First-principles data

Formula  Symmetry  Case  Theory  Remark  Result  experiment
Bi$_{2}$Ni$_{3}$S$_{2}$  I2$_{1}$3  -  r2SCAN+rVV10  -  volume 17.9 Å³ per atom  Bi2Ni3S2 (C2/m): volume = 18.28 Å³/atom (diffraction)
NbO$_{5}$As  P4/n  -  DD-r2SCANH with spin-orbit coupling  -  theoretical energy band gap 5.92 eV  -
CaSmGa  P63/mmc  (0001) surface  r2SCAN  -  specific surface energy 0.91 J m-2  -
Tc$_{2}$WZr  Fm-3m  -  r2SCAN  -  theoretical density 12.10 g/cm^3; energy above the lowest-energy combination of other phases -39 meV atom⁻¹; cohesive energy (E$_{coh}$) 6.85 eV/atom; DOS at E$_{F}$ 0.28 per eV per atom  -
HfBaSe$_{3}$  P-1  -  r2SCAN+rVV10  -  ΔE$_{f}$ -1.90 eV/atom  -
Al$_{4}$C$_{2}$SeS  I-4  magnesium replacing aluminum (Mg$_{Al}$)  r2SCAN, against HSE06's band edges  -  acceptor level above the VBM 1.04 eV; ionization energy of the deepest defect level, measured from the nearer band edge 1.04 eV; defect emission peak energy 0.95 eV; classical carrier capture barrier ΔE$_{b}$ 0.78 eV  -
SnSe$_{2}$  P2$_{1}$/c  -  r2SCAN  -  ε$_{elec}$ from r2SCAN 5.90  SnSe2 (P-3m1): electronic permittivity = 9.4 (along c)
Ni5GeO4(BO3)2  Pmc21  neutral O vacancy  r2SCAN+U  -  ΔM$_{tot}$ per vacancy 0.00 μB  -
Al$_{6}$MgO$_{10}$  Cm  -  HSE06  -  magnetization M 0.00 μB per atom  -
Ta$_{3}$O$_{6}$N  Cm  zirconium replacing tantalum (Zr$_{Ta}$)  r2SCAN, against HSE06's band edges  -  donor ionisation energy (E$_{C}$ − E$_{D}$) 2.37 eV; ionization energy of the deepest defect level, measured from the nearer band edge 0.96 eV; depth of the impurity acceptor level above the top of the valence band 0.96 eV  -
Ni2Pd  I4/mmm  interstitial Li  r2SCAN  with the framework broken  binding energy E$_{b}$ of one inserted Li atom -1.98 eV  -
Sc2MgO  P63/mmc  (10-13) surface  r2SCAN  -  work function φ 3.45 eV  -
Ga$_{15}$IrSi$_{8}$Te$_{8}$  C2  -  r2SCAN+rVV10  -  B$_{0}$ 59 GPa  -
Pb$_{2}$Pd$_{3}$P  Cmc2$_{1}$  -  r2SCAN  -  ΔE$_{f}$ -0.38 eV/atom  -
GaCa$_{6}$N$_{5}$  P6$_{3}$/mcm  -  HSE06  -  theoretical energy band gap 1.61 eV  -
EuOI  P4/nmm  -  r2SCAN+rVV10  -  highest magnetic moment on any atom 6.04 μB; saturation magnetization 0.95 T; magnitude of the spin polarisation of the Fermi-level density of states 97 %; energy advantage of parallel spin alignment over the best alternative arrangement 21 meV per magnetic atom  -
Ti$_{7}$Al$_{2}$O$_{15}$  C2/m  (001) surface plane  RPBE  -  hydrogen adsorption energy calculated with the RPBE functional -0.447 eV  -
LiNbO3-type ZnSnO3  R3c  -  r2SCAN  -  theoretical density 6.86 g/cm^3; energy above the lowest-energy combination of other phases 32 meV atom⁻¹; cohesive energy (E$_{coh}$) 4.39 eV/atom  -
RhZn  Pm-3m  -  r2SCAN  -  theoretical density 10.50 g/cm^3; energy above the lowest-energy combination of other phases -40 meV atom⁻¹; cohesive energy (E$_{coh}$) 3.89 eV/atom; DOS at E$_{F}$ 0.47 per eV per atom  -
In$_{2}$MgSe$_{4}$  R-3m  neutral vacant selenium site (Va$_{Se}$)  r2SCAN+rVV10  -  ΔM$_{tot}$ per vacancy 0.00 μB  -
Mo$_{4}$InO$_{6}$  P4/mbm  -  HSE06  -  volume 12.1 Å³ per atom  -
Fe$_{2}$TeO$_{6}$  P4$_{2}$/mnm  neutral vacant tellurium site (Va$_{Te}$)  r2SCAN+U  -  ΔM$_{tot}$ per vacancy 2 μB  -
CaCs$_{4}$F$_{6}$  R-3c  -  HSE06  -  theoretical energy band gap 7.63 eV  -
Ag2HgSiTeS3  Cm  -  HSE06+D3  -  volume 23.2 Å³ per atom  -
Sc$_{2}$O  P-3m1  (0001) surface plane  r2SCAN  -  specific surface energy 1.22 J m-2  -
Ge$_{8}$Te$_{7}$Se  R3m  (01-12) surface plane  r2SCAN+rVV10  -  specific surface energy 0.39 J m-2  -
Dy2InTe  Cmcm  -  r2SCAN  4f moments left out  magnetization M 0.00 μB per atom  -
Mn$_{2}$O$_{4}$B  P2$_{1}$/c  -  HSE06  -  theoretical energy band gap 2.88 eV  -
InLa$_{2}$H$_{2}$  I4/mmm  -  r2SCAN  -  volume 21.5 Å³ per atom  -
Hg2Cd2ZnTe5  I-4m2  -  QSGW  -  smallest direct gap from quasiparticle self-consistent GW 1.23 eV  -
NaCa2Ge3O8(OH)  P-1  (100) surface  r2SCAN  -  ionization potential (IP) 7.51 eV  -
half-Heusler YPdBi  F-43m  -  r2SCAN  -  ΔE$_{f}$ -1.05 eV/atom  -